Al2PSb [R3m], 2 GPa by GGA-PBE -> bulk modulus 69 GPa
CuZn5O6 [P3m1] by MACE-MPA-0 (machine-learned potential) -> bulk modulus 129 GPa
Ni3Zn4 [C2/m] by MACE-MPA-0 (machine-learned potential) -> bulk modulus 67 GPa
titanium carbide (TiC) [P63/mmc] by RPBE -> bulk modulus 186 GPa; vs experiment: TiC (cubic, Fm-3m): bulk modulus = 242 GPa (polycrystal, 293 K)
In2GaN3 [P3m1] by r2SCAN meta-GGA -> bulk modulus 152 GPa
rock-salt cadmium sulfide [Fm-3m] by GGA-PBE -> bulk modulus 72 GPa; vs experiment: CdS (greenockite, P63mc): bulk modulus = 62.7 GPa (single crystal, 298 K, adiabatic)
barium iron niobate (Ba2FeNbO6) [P4/mmm] by GGA-PBEsol (remark: not the ground state) -> bulk modulus 139 GPa
titanium nitride (TiN), lattice fixed to that of ZrN by PET-OMAD-S (machine-learned potential) -> bulk modulus 104 GPa; vs experiment: unstrained TiN (cubic, Fm-3m): bulk modulus = 325 GPa
Co2Ni6Si3Ge [P3m1] by PET-OMat-S (machine-learned potential) -> bulk modulus 202 GPa
Hf2Zr3N5 [R-3m] by PET-MAD-S 1.6 (machine-learned potential) -> bulk modulus 214 GPa
Cd2SeTe [P-4m2] by r2SCAN meta-GGA -> bulk modulus 46 GPa
Ga2AlN3 [I-4m2] by GGA-PBE -> bulk modulus 179 GPa
CaSnO3 [Pm-3m], on the lattice of PbSnO3 by PET-MAD-S 1.6 (machine-learned potential) -> bulk modulus 132 GPa; vs experiment: CaSnO3 (Pnma): bulk modulus = 162.6 GPa (single crystal, single-crystal X-ray diffraction under pressure)
MgZr2As3Cl [P4/mmm] by r2SCAN meta-GGA -> bulk modulus 86 GPa
CdHgSSe [P3m1] by Stillinger-Weber (force field) -> bulk modulus 59 GPa
GaAlNP [P3m1] by PET-OMat-S (machine-learned potential) -> bulk modulus 99 GPa
Hg5Se2Te3 [I-4m2] by DFT-LDA -> bulk modulus 50 GPa
Li2PdH4 [I4/mmm] by r2SCAN meta-GGA -> bulk modulus 32 GPa
Sc5In2N7 [C2/m], C2/m order with 38% unlike pairs by GGA-PBE -> bulk modulus 186 GPa
B1 scandium nitride by GGA-PBEsol -> bulk modulus 213 GPa; vs experiment: bulk modulus = 221 GPa (powder, synchrotron XRD in a diamond anvil cell to 53.9 GPa)
Zr4C3N [Pm-3m] by GGA-PBEsol -> bulk modulus 246 GPa
HfVSiGe [Cm] by PET-OMAD-S (machine-learned potential) -> bulk modulus 135 GPa
fcc indium by GGA-PBE -> bulk modulus 37 GPa; vs experiment: In (I4/mmm): bulk modulus = 39.6 GPa (isothermal)
Ti2CdPb [Pmmm] by PET-OMAD-S (machine-learned potential) -> bulk modulus 95 GPa
4H-tin diselenide by PBE+D3(BJ) -> bulk modulus 34 GPa
Sc2V2PtCu [P4/mmm] by PET-OMat-S (machine-learned potential) -> bulk modulus 96 GPa
GeSi5 [Imm2] by GGA-PBEsol -> bulk modulus 90 GPa
Cu2ScGaO4 [P-3m1] by MACE-MPA-0 (machine-learned potential) -> bulk modulus 131 GPa
Pd3Ni3Cd2N2 [P4mm] by MACE-MPA-0 (machine-learned potential) (remark: doubtful: it relaxed to a cell whose proportions differ from the given one's by over 8%) -> bulk modulus 146 GPa
SnCSi14 [P-42m] by GFN1-xTB (tight binding) -> bulk modulus 94 GPa
B2 ruthenium aluminide [Pm-3m] by GGA-PBE -> bulk modulus 204 GPa; vs experiment: bulk modulus = 208 GPa
LaZnSbSe [P4/nmm] by r2SCAN meta-GGA -> bulk modulus 40 GPa